First-principles data

At the PBE+D3(BJ) level, W₂Ta₂S₅Se₃ in P3m1 shows a volume of 19.0 Å³ per atom.
At the r2SCAN meta-GGA level, WMoAl₁₀ in P312 (uniaxially strained by -0.75% along [11̄00]) shows a mean transverse strain of 0.138 %.
At the r2SCAN meta-GGA level, K₂MnO₂ in Ibam shows a largest spin moment on one atom of 4.310 μB.
At the r2SCAN meta-GGA level, InGaBi₂ in P4/mmm shows a volume of 27.5 Å³ per atom.
At the PET-OMat-S (machine-learned potential) level, Co₃Cu₃Sb₂ in P4mm shows a shear modulus (Hill average) of 50.28 GPa, a Young's modulus (Hill average) of 132.9 GPa, an elastic constant C11 of 185.8 GPa, an elastic constant C12 of 94.22 GPa, an elastic constant C13 of 93.36 GPa and an elastic constant C33 of 181.2 GPa.
At the DFT-LDA level, ZnBi in Pbca ((001) in-plane biaxial strain of +4.5%, no out-of-plane cell relaxation) shows a density of states within about 0.4 eV of the Fermi level of 0.163 states/eV per atom, an energy relative to the unstrained cell of 34.59 meV/atom and a mean in-plane stress, positive in tension of 4.282 GPa.
Measurements on NaS (α, Na2O2 type, P-62m) find a density of 2.01 g/cm³. According to DFT (PBE), NaS in F4̄3m has a density of 1.433 g/cm³, a mean distance to the nearest neighbour of 2.747 Å, a lattice constant a of 6.343 Å and a shortest distance from Na to another atom of 2.747 Å.
At the DFT-LDA level, Al₂AsSb in R3m shows an elastic constant C13 of 32.61 GPa, an elastic constant C33 of 127.9 GPa and an elastic constant C44 of 32.25 GPa.
According to PBE+D3(BJ), WMoS₄ in P6̄m2 (uniaxially strained by +1.2% along [0001]) has a lowest optical phonon at the zone centre (negative if imaginary) of 30.03 cm⁻¹ and a mean electronic relative permittivity of 11.92.
At the r2SCAN+rVV10 level, Mo₂Se₃Te in Imm2 (-1.5% (010) biaxial strain) (remark: doubtful) shows a hole mass (harmonic mean over directions) of 0.882 m_e.
According to PBE+D3(BJ), Cd₂ZnCl₆ in P3̄m1 (uniaxially strained by +3% along [112̄0]) has an energy relative to the unstrained cell of 2.139 meV/atom and a uniaxial stress, positive in tension of 0.979 GPa.
According to HSE06@PBE, MgZn₇S₈ in Pm has a calculated smallest direct gap of 3.524 eV.
At the PBE+D3(BJ) level, SnGeSe₄ in P2/m (-3% (100) biaxial strain) shows a volume of 23.1 Å³ per atom.
In experiments on Cr2O3 (R-3c) at ambient pressure, the ordered moment is 2.8 μB (for Cr, 4.2 K). According to SCAN, Cr2O3 in R-3c (at 10 GPa) has a largest spin moment on one atom of 2.682 μB.
According to DFT (PBEsol), HfTaMo2 in P4/mmm (on the lattice of TiTaMo2) has a mean distance to the nearest neighbour of 2.728 Å and a mean distance from the Hf site to its 8 nearest neighbours of 2.768 Å.
At the r2SCAN+rVV10 level, GaB₅N₅P in P3m1 shows a lattice constant a of 2.606 Å, a lattice constant c of 18.89 Å, a density of 3.360 g/cm³ and a mean distance to the nearest neighbour of 1.625 Å.
According to r2SCAN meta-GGA, HfZrO₄ in P4̄m2 (remark: doubtful: it includes the strain energy of another functional's geometry) has an energy of formation of -3.82 eV per atom.
Experimentally, PtGa2 (Fm-3m) has a volume of 17.21 Å³/atom (diffraction). According to WC, fluorite-type PtGa₂ in Fm3̄m has a volume of 17.3 Å³ per atom.
At the PET-OMat-S+D3(BJ) (machine-learned potential) level, CaReH9 in P63/mmc (remark: without LO-TO splitting) shows a top optical phonon of 2113 cm⁻¹.
According to rev-vdW-DF2, CoNiI₄ in C2/m has a net moment of 0.46 μB per atom.
At the DFT-LDA level, Bi₂FeAlO₆ in Pmm2 ((001) in-plane biaxial strain of +2%, no out-of-plane cell relaxation) (remark: not the ground state; doubtful) shows a mean electron mass of 2.31 electron masses.
In the lab, unstrained SnS2 (P-3m1) shows an electronic permittivity of 5.7 (along c) and a refractive index of 2.16 (along c). At the r2SCAN meta-GGA level, SnS2 in Fd-3m (-1% uniaxial strain along [110]) shows a lowest optical phonon at the zone centre (negative if imaginary) of 62.69 cm⁻¹, a mean electronic relative permittivity of 6.395 and a long-wavelength refractive index (mean over directions) of 2.529.
At the PET-OMat-S (machine-learned potential) level, NbVN₂ in Pmm2 (remark: without LO-TO splitting) shows a top optical phonon of 654 cm⁻¹.
In experiments on K3Sb (P63/mmc), a = 6.03, c = 10.69 Å (α) and the density is 2.35 g/cm³ (hexagonal, calculated from crystal structure). According to r2SCAN meta-GGA, K3Sb in P63/mmc has a lattice constant a of 6.076 Å, a lattice constant c of 10.77 Å, a density of 2.305 g/cm³, a mean distance to the nearest neighbour of 3.546 Å, a shortest distance from Sb to its first shell of neighbours of 3.508 Å and a longest distance from Sb to its first shell of neighbours of 3.944 Å.